{"formula": "RuCuAl4", "sg": "R-3m, no. 166", "case": "neutral Cu vacancy defect, 24-atom cell, chemical potentials of the pure elements", "xc": "PBE", "energy of formation [eV]": 1.11}
{"formula": "ordered In0.5Ga0.5AlSb0.5As2.5", "sg": "Cm, no. 8", "xc": "PW91", "remark": "doubtful: it includes the strain energy of another functional's geometry", "In2GaAl2As5–Sb2GaAl2As5 mixing energy (Cm endmembers as reference) [meV/atom]": 25.23}
{"formula": "Hf2MoSiC4", "sg": "P3m1", "xc": "r2SCAN", "electronic density of states near the Fermi level (within about 0.4 eV) [states/eV per atom]": 0.487}
{"formula": "ordered In0.5Ga0.5S0.5Se0.5", "sg": "R3m, no. 160", "case": "two-dimensional crystal, 1L", "xc": "PBE+D3(BJ)", "remark": "doubtful", "hole effective mass (harmonic mean over directions) [m₀]": 3.287}
{"formula": "(100)-oriented BeCdSn2P4 surface", "sg": "I-4, no. 82", "case": "t_film = 14.2 Å", "xc": "HSE06@PBE", "electron affinity χ [eV]": 4.50}
{"formula": "FeTeSe", "sg": "Pmn21, no. 31", "xc": "PBEsol", "cell parameter a [Å]": 3.702, "lattice parameter b [Å]": 4.944, "c-axis lattice parameter [Å]": 5.939, "calculated density [g/cm³]": 8.018, "average nearest-neighbor distance ⟨dNN⟩ [Å]": 2.410, "minimum interatomic distance [Å]": 2.379}
{"formula": "(010)-oriented TiSi surface", "sg": "Cmmm, no. 65", "case": "t_film = 4.1 Å", "xc": "r2SCAN", "remark": "doubtful: it includes the strain energy of another functional's geometry", "surface formation energy [J/m2]": 1.04}
{"formula": "Sn2Si5Ge7", "sg": "Cm, no. 8", "case": "In substitutional on Si (site 3 of 3), 1/10 substitution", "xc": "r2SCAN+SOC", "remark": "doubtful: it includes the strain energy of another functional's geometry", "substitutional energy [eV]": 0.31}
{"formula": "MoSiC2", "sg": "R3m, no. 160", "case": "B substitutional on C (3-fold site), 1/14 substitution", "xc": "PBE", "cell parameter a [Å]": 3.139, "c-axis lattice parameter [Å]": 16.65, "average nearest-neighbor distance at the 3-coordinate dopant site [Å]": 1.975, "atomic volume change ΔΩ/Ω0 [%]": 1.156}
{"formula": "rock-salt NaCl", "experiment": "formation enthalpy = -2.13 eV/atom (298 K, thermochemical table)", "xc": "PBEsol", "formation energy [eV per atom]": -1.84}
{"formula": "orthorhombic GeS", "sg": "Pnma", "experiment": "formation enthalpy = -69 kJ/mol (298 K)", "xc": "rev-vdW-DF2", "formation energy [eV per atom]": -0.40}
{"formula": "HfSiC2", "sg": "R3m", "case": "(11-20) surface, 6.6 Å film", "xc": "PBEsol", "average nearest-neighbor distance ⟨dNN⟩ [Å]": 1.915, "distance between the top and bottom atomic planes of the slab [Å]": 5.238, "minimum interatomic distance [Å]": 1.816}
{"formula": "CdCl2", "sg": "R-3m, no. 166", "case": "neutral Cl self-interstitial, 48-atom supercell", "xc": "r2SCAN+D3(BJ)", "largest displacement of a host atom [Å]": 1.905}
{"formula": "NbWS4", "sg": "Cm, no. 8", "case": "two-dimensional crystal, 2 monolayers", "xc": "LDA", "electronic density of states near the Fermi level (within about 0.2 eV) [states/eV per atom]": 0.495}
{"formula": "AlB3Sb3As", "sg": "R3m, no. 160", "xc": "PBE", "remark": "doubtful: it includes the strain energy of another functional's geometry", "AlB3Sb4–AlB3As4 mixing energy (P-43m endmembers as reference) [meV/atom]": 31.43}
{"formula": "BN", "sg": "P-6m2", "case": "sheet, 3 layers", "xc": "PBE", "remark": "doubtful", "electron effective mass [m₀]": 0.51}
{"formula": "TaNbO5", "sg": "Pmm2, no. 25", "xc": "PBE", "cell parameter a [Å]": 3.856, "lattice parameter b [Å]": 13.06, "c-axis lattice parameter [Å]": 3.951}
{"formula": "CdFeBr4", "sg": "C2/m, no. 12", "xc": "rVV10", "mean spacing of neighbouring layers [Å]": 6.178}
{"formula": "AuGaAl", "sg": "R-3m", "case": "Cu substituting for Au, 1 in 8", "xc": "PBEsol", "cell parameter a [Å]": 4.245, "c-axis lattice parameter [Å]": 20.80, "average nearest-neighbor distance at the 8-coordinate dopant site [Å]": 2.512, "atomic volume change ΔΩ/Ω0 [%]": -1.722}
{"formula": "ordered KPbP0.5Sb0.5", "sg": "P3m1, no. 156", "case": "Si substitutional on P, 1/4 substitution", "xc": "PBE", "cell parameter a [Å]": 4.461, "c-axis lattice parameter [Å]": 12.64, "average nearest-neighbor distance at the 3-coordinate dopant site [Å]": 2.831, "atomic volume change ΔΩ/Ω0 [%]": 0.571}
{"formula": "(010)-oriented ordered Mg0.5Cd0.25Zn0.25O surface", "sg": "Cm, no. 8", "case": "t_film = 8.4 Å", "xc": "HSE06", "electron affinity χ [eV]": 3.61}
{"formula": "BaSrBi5Sb", "sg": "P4/mmm", "xc": "MACE-MPA-0 (machine-learned potential)", "volume [Å³ per atom]": 33.2}
{"formula": "(11-20)-oriented ordered Ga0.5Al0.5Sb surface", "sg": "R3m, no. 160", "case": "t_film = 4.3 Å", "xc": "LDA", "computed energy gap [eV]": 1.20}
{"formula": "Si3Ge2Sn", "sg": "P3m1, no. 156", "xc": "PBEsol", "formation energy [eV per atom]": 0.08}
{"formula": "TiCrSb2", "case": "(10-10) film, about 14 Å thick", "xc": "LDA", "vacuum work function [eV]": 4.92}
{"formula": "rock-salt YAs", "sg": "Fm-3m", "case": "neutral Li interstitial, 32-atom cell", "xc": "AM05", "electronic density of states near the Fermi level (within about 0.4 eV) [states/eV per atom]": 0.139}
{"formula": "(100)-oriented ordered Ga0.2Al0.8N surface", "sg": "C2/m, no. 12", "case": "t_film = 16.8 Å", "xc": "LDA", "vacuum work function [eV]": 5.32}
{"formula": "Au4PbBi", "sg": "I-4m2, no. 119", "case": "In substitutional on Bi, -0.8% biaxial strain in the (001) plane, 1/4 doping", "xc": "PBE", "substitutional energy [eV]": -0.02}
{"formula": "Hf2ZrCN2", "sg": "P3m1, no. 156", "case": "Mo substitutional on Hf (next to 3 C and 3 N), 1/8 substitution", "xc": "r2SCAN+SOC", "remark": "doubtful: it includes the strain energy of another functional's geometry", "substitutional energy [eV]": 2.65}
{"formula": "BaNaCuO2", "sg": "C2/c", "xc": "PBE", "Debye temperature from elastic constants [K]": 205.9}
{"formula": "Mg6SSe2Te3", "sg": "Cm, no. 8", "xc": "PBE", "average distance between Mg and its 4 nearest neighbours [Å]": 2.688}
{"formula": "ordered Sn0.5Si0.5O2", "sg": "Pc, no. 7", "case": "neutral Sn vacancy defect, 24-atom cell, chemical potentials of the pure elements", "xc": "PBEsol", "remark": "doubtful: the cell isn't fully relaxed", "energy of formation [eV]": 9.48}